In experiments on Co (P63/mmc), the saturation moment per atom is 1.7 μB (hcp). When hcp Co [P63/mmc] is calculated with optB88-vdW, the magnetic moment is 1.57 μB/atom.
We ran BLYP on trigonal Cu2Co3 [P-3m1, trigonal] and found that its magnetic moment is 0.91 μB/atom.
We ran LDA+U on iron(III) phosphate-II (AFM, alternating (001) planes) and found that its magnetic moment is 0.00 μB/atom.
When tetragonal chromium difluoride (CrF2) [P42/mnm, tetragonal] is calculated with PBE (remark: not the ground state), the magnetic moment is 0.00 μB/atom.
We ran r2SCAN on RbCoSn3O8 [Cm] and found that its magnetic moment is 0.00 μB/atom.
We ran PBE on orthorhombic nickel(II) chromate (NiCrO4) [Cmcm, orthorhombic] (+0.5% uniaxial deformation along [100]) and found that its magnetic moment is 0.33 μB/atom.
When monoclinic TaFeO2Se2 [P2/m, monoclinic] (uniaxial [001] strain of +1.5%, laterally clamped) is calculated with PBEsol, the magnetic moment is 0.00 μB/atom.
We ran PBE+U on monoclinic NiNa5F8 [C2/m, monoclinic] and found that its magnetic moment is 0.21 μB/atom.
When FeMnNi [I4mm] is calculated with PBE (remark: not the ground state), the magnetic moment is 1.24 μB/atom.
When monoclinic Cr3CdCa2O9 [P21/m, monoclinic] is calculated with PBE+U, the magnetic moment is 0.40 μB/atom.
In experiments on FeB (Pnma), the net moment is 0.55 μB/atom (from magnetic isotherms, on a polycrystal). We ran LDA on β-iron monoboride and found that its magnetic moment is 0.55 μB/atom.
We ran PBEsol on cubic TiCo [Pm-3m, cubic] (using the CoFe cell parameters) and found that its magnetic moment is 0.00 μB/atom.
When trigonal MnCd3As2I2 [P3m1, trigonal] (+2% uniaxial deformation along [1-100]) is calculated with HSE06, the magnetic moment is 0.62 μB/atom.
When monoclinic ZnFeAsCl [Cm, monoclinic] (using the MnZnAsCl cell parameters) is calculated with PBE+D3(BJ), the magnetic moment is 0.00 μB/atom.
When tetragonal MnBaSb2 [I4/mmm, tetragonal] (-2.4% isotropic strain within the (100) plane) is calculated with PBEsol, the magnetic moment is 0.00 μB/atom.
We ran PBEsol on trigonal CoWTa [P3m1, trigonal] and found that its magnetic moment is 0.26 μB/atom.
When rhombohedral potassium chromium disulfide (KCrS2) [R-3m, rhombohedral] (AFM, alternating (0001) planes) is calculated with r2SCAN, the magnetic moment is 0.00 μB/atom.
When beta-cupric pyrophosphate is calculated with LDA+U, the magnetic moment is 0.18 μB/atom.
When Nb3VO8 [Cmmm] (-2% uniaxial strain along [010]) is calculated with HSE06 (remark: not the ground state), the magnetic moment is 0.33 μB/atom.
When tetragonal CoFeCaSb2 [I-4m2, tetragonal] is calculated with r2SCAN (remark: not the ground state), the magnetic moment is 0.72 μB/atom.
When MnVO4 [Cmcm] is calculated with BLYP, the magnetic moment is 0.34 μB/atom.
We ran PBEsol on trigonal Ag2Co [P-3m1, trigonal] (using the CoCu2 cell parameters) and found that its magnetic moment is 0.39 μB/atom.
We ran r2SCAN on triclinic VNa4F7 [P1, triclinic] and found that its magnetic moment is 0.17 μB/atom.
We ran PBE on tetragonal PdCoMn2 [P4/mmm, tetragonal] and found that its magnetic moment is 2.27 μB/atom.
When CoZnO2 [P3m1] is calculated with PBEsol, the magnetic moment is 0.73 μB/atom.
We ran WC on cubic Mn2MgSe4 [Fd-3m, cubic] (ferromagnetically ordered) and found that its magnetic moment is 0.62 μB/atom.
We ran PBEsol on rhombohedral RuZrPb2O6 [R3m, rhombohedral] and found that its magnetic moment is 0.20 μB/atom.
When orthorhombic NiMn [Amm2, orthorhombic] (+2% uniaxial deformation along [010]) is calculated with PBEsol, the magnetic moment is 0.00 μB/atom.
Experiment gives Ba2FeMoO6 (double perovskite, Fm-3m) a saturation moment per atom of 0.3 μB (polycrystal, high-field value, low temperature, SQUID magnetometry). When tetragonal barium ferromolybdate (Ba2FeMoO6) [P4/mmm, tetragonal] (P4/mmm ordering, 33% unlike pairs) is calculated with HSEsol, the magnetic moment is 0.46 μB/atom.
We ran LDA on orthorhombic PtFe2Mn [Pmm2, orthorhombic] (uniaxial [010] strain of +3%, laterally clamped) and found that its magnetic moment is 2.31 μB/atom.
We ran PBE on tetragonal barium iron tantalate (Ba2FeTaO6) [P4/mmm, tetragonal] (AFM, alternating (110) planes) and found that its magnetic moment is 0.00 μB/atom.
When orthorhombic NiFe3B2 [Fmm2, orthorhombic] (+2.4% [100]/[010] shear strain) is calculated with PBEsol, the magnetic moment is 0.97 μB/atom.